Computed values

magnesium metasilicate post-perovskite by HSE06 → calculated widest gap near the Fermi level 7.017 eV, calculated gap between filled and empty levels 7.017 eV [measured: MgSiO3 (enstatite, Pbca): band gap = 8.8 eV (300 K, normal-incidence specular reflectance)]
BaLa₃Ag₄ [P4/mmm] by BEEF-vdW → density of states within about 0.4 eV of the Fermi level 1.094 states/eV per atom
MgCu₂Se₂ [R3̄m], (112̄0) surface, 11.7 Å film by rev-vdW-DF2 (remark: doubtful: it includes the strain energy of another functional's geometry) → surface energy 0.60 J/m²
Ba₂Pd₄AuGe₃ [P4̄m2] by HSE06 → density of states within about 0.4 eV of the Fermi level 0.442 states/eV per atom
In₂PAs [P6̄m2] by MS-B86bl → density of states within about 0.2 eV of the Fermi level 0.343 states/eV per atom, mean Fermi velocity 7.263 10⁵ m/s
In4P3As [I212121] by HSE06 → calculated widest gap near the Fermi level 1.090 eV, calculated gap between filled and empty levels 1.090 eV
In₂Sb₄O₈BrCl [I4/mmm] by SevenNet-l3i5 (machine-learned potential) → volume 16.1 Å³ per atom
SrPb₂Br₆ [C2/m] by HSE06 → mean electron effective mass 0.47 electron masses
CaC4O4 [I41/amd], neutral C vacancy (2-fold site), 36-atom cell, from the pure elements by r²SCAN → formation energy 1.38 eV
Zr6FeAl2 [P-62m], neutral Fe-on-Zr antisite (13-fold site), 27-atom cell, from the pure elements by PET-OMat-S (machine-learned potential) → formation energy 1.38 eV
Ga₃AlP₄ [C222₁], In-for-Al substitution, 1 in 8 by r²SCAN → substitution energy 0.91 eV
CsCuF3 [P4/mbm], (100) surface, 9.7 Å film by EV93 → density of states within about 0.2 eV of the Fermi level 0.180 states/eV per atom, spin polarisation near the Fermi level -0.44 %, largest spin moment on one atom 0.698 μB
RbTlI₂ [R3m], Pb-for-Tl substitution, 1 in 7 by PBEsol+SOC (remark: doubtful) → net spin moment of the cell 0.120 μB, largest spin moment on one atom 0.010 μB
Mg₂Mo₃O₈ [P6₃mc], Sr-for-Mg substitution (4-fold site), 1 in 4 by PBEsol (remark: doubtful: this method may have relaxed the cell to another structure than the given one) → density of states within about 0.4 eV of the Fermi level 0.096 states/eV per atom
Zr₃RhNi₂Ga₃ [P6̄2m], (101̄0) surface, 6.0 Å film by HISS (remark: doubtful: it includes the strain energy of another functional's geometry) → surface energy 2.44 J/m²
tetragonal germanium(IV) oxide, Pt-for-Ge substitution, 1 in 8 by r2SCAN+D3(BJ) → calculated widest gap near the Fermi level 2.223 eV, calculated gap between filled and empty levels 2.223 eV [measured: undoped GeO2 (rutile, P42/mnm): band gap = 4.68 eV (10 K, optical absorption)]
PtSeTe [C2/m], Sb-for-Te substitution, 1 in 12 by N12 (remark: doubtful: it includes the strain energy of another functional's geometry) → substitution energy -0.02 eV
AgInHfS₄ [Imma], Pb-for-In substitution, 1 in 4 by HSE06 → substitution energy 1.41 eV
ScSiSe₃ [R3̄], 2D sheet, 4 layers by MACE-MPA-0+D3(BJ) (machine-learned potential) → cleavage energy 0.36 J/m²
K3ZnF6 [I4/m], neutral F interstitial, 30-atom cell by HSE06 → density of states within about 0.4 eV of the Fermi level 0.375 states/eV per atom
bismuth oxysulphide [Pnnm], (100) surface, 5.7 Å film by r²SCAN → ionization potential 5.41 eV
LaMnTiGe₂ [I4̄m2], (100) surface, 8.1 Å film by BEEF-vdW (remark: doubtful) → net magnetic moment 0.51 μB per atom
Ga₃BN₃P [P3m1] by r²SCAN → lattice constant a 3.182 Å, lattice constant c 10.55 Å
kagome metal potassium vanadium antimonide, As-for-Sb substitution (3-fold site), 1 in 15 by r²SCAN → density of states within about 0.4 eV of the Fermi level 0.557 states/eV per atom